Q: What does LAK give for PtPb (P6₃/mmc, no. 194)?
A: The electronic DOS in a window of about ±0.2 eV centered on the Fermi energy is 0.459 states/eV per atom and the avg. Fermi velocity v_F is 8.602 10⁵ m/s.

Q: What does DFT (r2SCAN) give for In₂AlP₂As (P3m1, no. 156)?
A: The Debye temperature Θ_D from the average sound velocity is 328.1 K.

Q: What does PET-OMat-S (machine-learned potential) give for cubic ReO3 (Pm-3m) (+1.5% biaxial strain in the (110) plane, other dimensions held)?
A: The E_strain is 9.919 meV/atom and the average in-plane stress (tensile positive) is 7.533 GPa.

Task: estimate the GFN1-xTB (tight binding) result for ordered Mo₀.₇₅W₀.₂₅S₂ (Pmm2, no. 25) (biaxially strained by +1.6% in the (010) plane) (remark: doubtful: it relaxed to a cell whose proportions differ from the given one's by over 8%).
Answer: direction-averaged hole mass m_h (harmonic mean) 0.881 m₀, E_strain 5.471 meV/atom and average in-plane stress (tensile positive) 3.045 GPa

Task: estimate the DFT (r2SCAN) result for GaAlPAs (R3m).
Answer: calculated bandgap 1.68 eV

Q: What does r2SCAN+rVV10 give for ordered NaTa₀.₅Nb₀.₅O₃ (R3̄, no. 148) (-3% strain along [0001], no Poisson relaxation)?
A: The calculated smallest valence-to-conduction band gap at the same k-point is 2.792 eV.

Task: estimate the PET-OMAD-S (machine-learned potential) result for ordered MgS₀.₅Te₀.₅ (P3m1, no. 156).
Answer: elastic tensor component C44 8.97 GPa, ν (Hill average) 0.379, longitudinal wave speed c_L in a polycrystal 4.271 km s⁻¹, shear sound speed (polycrystalline) 1.883 km s⁻¹ and Debye temperature Θ_D from the average sound velocity 209.7 K

Q: What does DFT (PBEsol) give for CrTiCN (Cm, no. 8) (biaxially strained by -1.2% in the (001) plane)?
A: The electronic DOS in a window of about ±0.4 eV centered on the Fermi energy is 0.424 states/eV per atom, the largest atomic spin magnetic moment is 1.424 μB, the E_strain is 5.250 meV/atom and the average in-plane stress (tensile positive) is -7.600 GPa.

Task: estimate the GW (G₀W₀@PBE) result for rutile GeO₂ (at a pressure of 16 GPa).
Answer: calculated bandgap 5.04 eV
In the lab, GeO2 (rutile, P42/mnm) at ambient pressure shows a band gap of 4.68 eV (10 K, optical absorption).

Task: estimate the MACE-MPA-0+D3(BJ) (machine-learned potential) result for Pb₃Zr₂TiO₉ (Pm, no. 6).
Answer: heat of formation -2.59 eV per atom

Q: What does vdW-DF give for cubic CaTiO3 (Pm-3m)?
A: The direction-averaged hole mass m_h (harmonic mean) is 1.216 m₀.

Task: estimate the vdW-DF-cx result for HfZr3WC5 (R3m) (-3% uniaxial strain along [11-20]).
Answer: calculated bandgap 0.00 eV